## Fe12Ir2AlSn (P2/m)
HSE06 results
magnetization M: 2.33 Bohr magnetons per atom

## cesium iron gallium fluoride (CsFeGaF6) (#149), (11-20) surface plane, 10.8 Å film
r²SCAN+rVV10 results
magnetization M: 0.44 Bohr magnetons per atom

## CuZnP2O7 (#15)
B1WC results
magnetization M: 0.09 Bohr magnetons per atom

## TiAl3-type VPt3
optB88-vdW results
magnetization M: 0.15 Bohr magnetons per atom
experimental value: saturation moment per atom 0.025 μB (4.2 K, high-field magnetization to 150 kOe)

## Ir-Rh-Co-Cu compound IrRhCoCu (#156), (11-20) surface plane, 5.3 Å film
optB88-vdW results
magnetization M: 0.66 Bohr magnetons per atom

## cesium scandium manganese bromide (CsScMnBr6) (#149), (11-20) surface plane, 6.8 Å film
r²SCAN+rVV10 results
magnetization M: 0.56 Bohr magnetons per atom

## iron nickel arsenide (Fe2NiAs) (#139), (100) surface plane, 7.0 Å film
r2SCAN results
magnetization M: 1.54 Bohr magnetons per atom

## hafnium molybdenum oxide (HfMoO4) (#141), (110) surface plane, 3.5 Å film
HISS results
magnetization M: 0.33 Bohr magnetons per atom

## HfCrP, (001) film, about 8 Å thick
LDA results
magnetization M: 0.00 Bohr magnetons per atom

## Co-Pd-Ni compound Co2PdNi (#187), (11-20) surface plane, 7.7 Å film
r2SCAN results
magnetization M: 1.24 Bohr magnetons per atom

## FeCoPd2 (I4/mmm), (100) surface, 5.6 Å film
HSE06 results
remark: doubtful: the cells may be in different spin or electronic states, so their differences needn't come from the stated change
magnetization M: 1.59 Bohr magnetons per atom

## Fe-Ir compound Fe2Ir (#63), (001) surface plane, 6.0 Å film
PBEsol results
remark: not the ground state; doubtful
magnetization M: 1.13 Bohr magnetons per atom

## TiWCo5RuAl4 (#47)
PBEsol results
magnetization M: 0.20 Bohr magnetons per atom

## lanthanum cobalt arsenide (LaCo2As2) (#139), (101) surface plane, 11.2 Å film
WC results
magnetization M: 0.17 Bohr magnetons per atom

## AgCo2NiF8 (Cmmm), (010) surface, 10.2 Å film
r2SCAN results
remark: not the ground state
magnetization M: 0.75 Bohr magnetons per atom

## Nb-Mo-Co compound Nb2MoCo (#225), (110) surface plane, 4.4 Å film
PBEsol results
magnetization M: 0.08 Bohr magnetons per atom

## quaternary Heusler TiFeCoSn
SOGGA results
magnetization M: 0.26 Bohr magnetons per atom

## iron arsenide (Fe3As) (#194), (10-10) surface plane, 13.0 Å film
LDA results
magnetization M: 1.52 Bohr magnetons per atom

## Ru-Ir-Co compound RuIrCo3, film, in (010) orientation,, about 7 Å thick (on the ordered crystal's own axes), with Rh for the outermost Co
HSE06 results
magnetization M: 1.01 Bohr magnetons per atom

## Cr-Mo-Pt compound CrMoPt6 (#187)
HSE06 results
magnetization M: 0.54 Bohr magnetons per atom

## lanthanum iron fluoride (LaFeF6) (#225), (001) surface plane, 8.5 Å film
PBEsol results
magnetization M: 0.62 Bohr magnetons per atom

## Hf-Co-Ni-In compound HfCoNiIn (#216), (110) surface plane, 8.7 Å film
AM05 results
magnetization M: 0.00 Bohr magnetons per atom

## La-Fe compound La2Fe3 (#164), (10-10) surface plane, 10.5 Å film
HISS results
magnetization M: 1.28 Bohr magnetons per atom

## Ta-Mn-Ir compound Ta3MnIr4 (#65)
r2SCAN results
magnetization M: 0.24 Bohr magnetons per atom